Calculated properties

## Heusler TiFe₂Sn
r²SCAN results
volume per atom: 13 A^3/atom
measured: volume = 13.96 Å³/atom (diffraction)

## C₆H₉N₃S₂ (space group P2₁), +3% (001) biaxial strain
rVV10 results
volume per atom: 12 A^3/atom

## Co1 Ge2 Ni7 Si2 (space group Pm)
PET-OMat-S (machine-learned potential) results
volume per atom: 11 A^3/atom

## B1 Mg2 Pt4 (space group Cmmm), P = 3 GPa
PBEsol results
volume per atom: 15 A^3/atom

## Hf3S2Se2Te2 (space group P3m1)
rev-vdW-DF2 results
volume per atom: 26 A^3/atom

## HfTaNbN3 (space group P3m1)
PET-OMAD-S (machine-learned potential) results
volume per atom: 11 A^3/atom

## La2 P1 Sb1 Y1 (space group Pmc2₁)
PET-MAD-S 1.6 (machine-learned potential) results
volume per atom: 29 A^3/atom

## Co1 Fe1 Nb2 Zr2 (space group P42₁2)
r²SCAN results
volume per atom: 17 A^3/atom